Task: estimate the HSE06@PBE result for ilmenite CdSnO₃ (-1.5% biaxial (0001) strain at constant perpendicular cell length).
Answer: computed VBM–CBM gap 2.90 eV
Experimentally, unstrained CdSnO3 (ilmenite, R-3) has a band gap of 3.07 eV.

Task: estimate the revPBE result for La₂TiFeO₆ (P4/mmm) (remark: doubtful: it includes the strain energy of another functional's geometry).
Answer: formation energy -2.83 eV per atom

Task: estimate the r2SCAN result for NaYNi2F8 (I422).
Answer: largest atomic spin magnetic moment 1.770 μB

Q: What does revPBE+D3 give for Al₃PAs₂ (P3m1)?
A: The m_h* (harmonic average over directions) is 0.278 mₑ.

Q: What does PBEsol give for villiaumite (NaF)?
A: The static k value is 5.2.
Experimentally, it has a static permittivity of 5.08 (298 K).

Q: What does PBE give for NbZr₂O₆ (P-3m1) (biaxially strained by +0.5% in the (11-20) plane)?
A: The lattice parameter along the a axis is 3.601 Å, the c-axis lattice parameter is 8.842 Å, the theoretical density is 6.241 g cm⁻³, the average nearest-neighbor distance ⟨d_NN⟩ is 2.184 Å, the minimum first-shell distance around Zr is 2.204 Å and the distance from Zr to its farthest first-shell neighbor is 2.242 Å.

Q: What does AM05 give for WTaGeSi₃ (Cm) (remark: doubtful: it includes the strain energy of another functional's geometry)?
A: The formation energy is -0.43 eV per atom.

Q: What does PBEsol give for a 2D sheet of PdPtSe₂S₂ (uniaxial strain of +0.75% parallel to the shortest primitive vector)?
A: The strain energy E_s is 0.412 meV atom⁻¹ and the uniaxial stress (tension positive) is 0.389 N/m.

Q: What does CHGNet 0.3.0 (machine-learned potential) give for ScTiBiAlO₆ (R3) (+1.6% biaxial (0001) strain at constant perpendicular cell length)?
A: The strain energy E_s is 5.447 meV atom⁻¹ and the average in-plane normal stress (+ tensile, − compressive) is 4.459 GPa.

Q: What does rev-vdW-DF2 give for BP (P-6m2)?
A: The Hill shear modulus is 46.50 GPa, the VRH-averaged elastic modulus E is 114.4 GPa, the elastic stiffness coefficient c11 is 403.5 GPa, the elastic stiffness coefficient c12 is 111.2 GPa and the elastic stiffness coefficient c13 is -0.96 GPa.
In experiments on BP (F-43m), the shear modulus is 136 GPa and the Young's modulus is 362 GPa (polycrystal, nanoindentation).

Q: What does HSE06@PBE give for LaZrNO₂ (Pmma)?
A: The computed VBM–CBM gap is 2.55 eV.
As measured, LaZrNO2 (Pnma) has a band gap of 2.8 eV.

Q: What does HSE06 give for Ba₃Zr₂TiO₉ (P4/mmm) (-0.5% uniaxial strain parallel to [110])?
A: The computed VBM–CBM gap is 3.27 eV.

Task: estimate the PBEsol result for Li₄YVO₆ (C2) (remark: doubtful).
Answer: electron band mass 1.70 mₑ

Task: estimate the PBEsol result for Rb₂TaNbO₆ (Pm).
Answer: computed smallest direct gap 2.451 eV

Q: What does Stillinger-Weber (force field) give for CdZn₂S₃ (P3m1) (keeping the CdZn₂Se₃ lattice)?
A: The elastic stiffness coefficient c44 is 32.84 GPa.

Task: estimate the PBE+D3(BJ) result for TaNbW₂S₄Se₄ (P-6m2) (biaxially strained by +0.8% in the (0001) plane) (remark: without LO-TO splitting).
Answer: maximum zone-center phonon frequency (no LO-TO splitting) 393 cm^-1

Q: What does SCAN give for Fe2CoNi (P4/mmm)?
A: The DOS within ~0.4 eV of E_F is 0.801 states/eV per atom, the electron spin polarization in an energy window around E_F is -66.46 % and the largest atomic spin magnetic moment is 2.987 μB.

Q: What does PBEsol give for Si₃C (R3m) (-2% uniaxial strain parallel to [0001]) (remark: doubtful: the k-mesh, or the interpolation on it, may be too coarse)?
A: The lattice parameter along the a axis is 3.334 Å, the theoretical density is 2.817 g cm⁻³, the average nearest-neighbor distance ⟨d_NN⟩ is 2.007 Å, the minimum first-shell distance around C is 1.894 Å and the distance from C to its farthest first-shell neighbor is 1.996 Å.

Q: What does r2SCAN give for YIn₂N₃ (P-3m1) (keeping the YSc₂N₃ lattice)?
A: The elastic stiffness coefficient c33 is 404.5 GPa, the elastic stiffness coefficient c44 is 104.5 GPa, the Poisson's ratio (Voigt–Reuss–Hill average) is 0.281, the polycrystalline longitudinal sound velocity is 7.018 km s⁻¹, the transverse acoustic velocity v_T in polycrystalline form is 3.874 km s⁻¹ and the Θ_D (elastic) is 554.4 K.

Task: estimate the revTPSS result for AlSbO₄ (P3₁21).
Answer: computed VBM–CBM gap 2.85 eV

Task: estimate the PBE result for GaInN₂ (R-3m).
Answer: average volume per atom 11.4 Å3/atom

Q: What does HSE06@PBE give for cubic perovskite CsSrF₃?
A: The computed smallest direct gap is 8.307 eV.

Q: What does PBEsol give for TaNbC₂ (P-1)?
A: The average volume per atom is 11.0 Å3/atom.

Task: estimate the PBE result for Fe2NO5 (I41/amd).
Answer: DOS within ~0.4 eV of E_F 0.132 states/eV per atom and largest atomic spin magnetic moment 3.773 μB